First-principles data

Task: estimate the RS-DDH result for HfSe2 (Pca21).
Answer: calculated band-gap energy 1.23 eV
When HfSe2 (P-3m1) is measured, the band gap is 1.0 eV (295 K, scanning tunnelling spectroscopy).

Task: estimate the HLE16 result for tetragonal Hg1 K2 Se4 Ti1 (I-42m).
Answer: calculated band-gap energy 1.63 eV

Q: What does DFT-LDA give for rhombohedral F3 Ge3 N1 O4 (R3)?
A: The calculated band-gap energy is 1.63 eV.

Task: estimate the r²SCAN result for orthorhombic Br2 Pb1 (Pnma) (using the PbCl2 cell parameters).
Answer: calculated band-gap energy 3.49 eV

Task: estimate the mTASK result for MgNiGaO4 (Imma) (+1% biaxial strain in the (100) plane).
Answer: calculated band-gap energy 0.00 eV

Q: What does HSE give for MgCd4Zn2Te7 (Imm2) (+2% uniaxial strain along [100])?
A: The calculated band-gap energy is 1.76 eV.

Task: estimate the GW (G₀W₀@PBEsol) result for monoclinic Ag1 O3 Te1 (P2_1/m).
Answer: calculated band-gap energy 2.49 eV

Task: estimate the HSE result for rhombohedral Al2 Ba1 O6 Pb1 (R-3).
Answer: calculated band-gap energy 4.15 eV